Simulation summary

Formula, Space group, System, Method, Remark, Highest zone-center phonon [cm-1], experiment
CsCl-type CsI, Pm-3m, -, DFT-PBE, without LO-TO splitting, 46, highest zone-centre phonon 63.71 cm⁻¹ (measured phonon dispersion)
tetragonal strontium tin oxide, -, -, MACE-MPA-0 (machine-learned potential), without LO-TO splitting, 714, -
TaNb₃P₄, C2, -3% biaxial strain in the (001) plane, PET-OMat-S (machine-learned potential), without LO-TO splitting, 443, -
GeSi3, P3m1, +1% biaxial strain in the (10-10) plane, PET-OMat-S (machine-learned potential), without LO-TO splitting, 477, "Si0.75Ge0.25 (diamond-type random alloy, Fd-3m): highest zone-centre phonon 502 cm⁻¹ (film, 300 K, Raman scattering)"
Ta₃MoVC₅, R3m, -, PET-OMAD-S (machine-learned potential), without LO-TO splitting, 695, -
Hf₂GeSn, R3m, -, DFT-PBE, without LO-TO splitting, 202, -
1T-titanium(IV) selenide, -, "-3.6% biaxial strain in the (0001) plane, other dimensions held", DFT (LDA), without LO-TO splitting, 340, -
layered hexagonal aluminium nitride, P6₃/mmc, -, DFT-PBEsol, without LO-TO splitting, 689, "AlN (F-43m): highest zone-centre phonon 646 cm⁻¹ (film, infrared spectroscopic ellipsometry)"
stannous selenide (SnSe), -, isolated sheet, DFT-PBE, doubtful: the cell's symmetry or starting geometry may have kept it from a lower structure; without LO-TO splitting, 192, -
ceric oxide (CeO₂), P4₂/mnm, -, DFT-PBEsol, without LO-TO splitting, 638, "CeO2 (cubic fluorite, Fm-3m): highest zone-centre phonon 464 cm⁻¹ (ceramic, 300 K, Raman scattering)"
Pb₅Hf₄ZrO₁₅, Cmm2, -, MACE-MPA-0 (machine-learned potential), without LO-TO splitting, 730, -
WMoTe₄, -, "isolated sheet, +1.6% biaxial strain in its plane", Stillinger-Weber (force field), without LO-TO splitting, 316, -
B3 titanium(IV) carbide, -, -, DFT-PBEsol, without LO-TO splitting, 561, -
SiC, P3m1, -, SevenNet-0 (machine-learned potential), without LO-TO splitting, 1018, "SiC (3-layer polytype, F-43m): highest zone-centre phonon 795 cm⁻¹ (Raman)"
SnSi₂, Imm2, -, DFT (LDA), without LO-TO splitting, 475, -
TaSi3C2Ge2, Cmm2, -, PET-MAD-S 1.6 (machine-learned potential), without LO-TO splitting, 782, -
B2 TiZn, Pm-3m, -, PET-OMat-S (machine-learned potential), without LO-TO splitting, 225, -
willemite-II trisilicon tetranitride, -, -, DFT-PBEsol, without LO-TO splitting, 922, Si3N4 (P63/m): highest zone-centre phonon 1047 cm⁻¹ (Raman)
TaNbW₂Se₈, Cmmm, -, PET-OMAD-S (machine-learned potential), without LO-TO splitting, 315, -
cobaltous iodide (CoI₂), -, isolated sheet, PET-OMat-S (machine-learned potential), without LO-TO splitting, 188, -
TiCo₂Al, P4/mmm, -, SevenNet-l3i5 (machine-learned potential), without LO-TO splitting, 294, -
B₂AlP₂Sb, P3m1, -, DFT-PBE, without LO-TO splitting, 738, -
Pb₂SnHgTe₄, P4/mmm, -, PET-MAD-S 1.6 (machine-learned potential), without LO-TO splitting, 115, -
RhPt, R-3m, +3.6% shear strain between [1-100] and [11-20], PET-OMAD-S (machine-learned potential), without LO-TO splitting, 225, -
TaVCN, Pmm2, -, MACE-MPA-0 (machine-learned potential), without LO-TO splitting, 558, -
InAlPAs, Pmm2, +1.5% shear strain between [100] and [001], DFT-PBEsol, without LO-TO splitting, 399, -
Nb₄BPSe₂, P-3m1, -, SevenNet-l3i5 (machine-learned potential), doubtful: it relaxed to a cell whose proportions differ from the given one's by over 8%; without LO-TO splitting, 527, -
PdNiSi₂, Pmn2₁, -, PET-OMat-S (machine-learned potential), without LO-TO splitting, 415, -
wurtzite cadmium(II) selenide, P6₃mc, +0.5% uniaxial strain along [0001], DFT-PBE, without LO-TO splitting, 173, -
NbMo₂, Fmmm, -, PET-MAD-S 1.6 (machine-learned potential), without LO-TO splitting, 209, -
RbYS₂, R-3m, "+2% biaxial strain in the (11-20) plane, other dimensions held", PET-OMAD-S (machine-learned potential), without LO-TO splitting, 257, -
PbC3, P-4m2, -, DFT-PBE, without LO-TO splitting, 831, -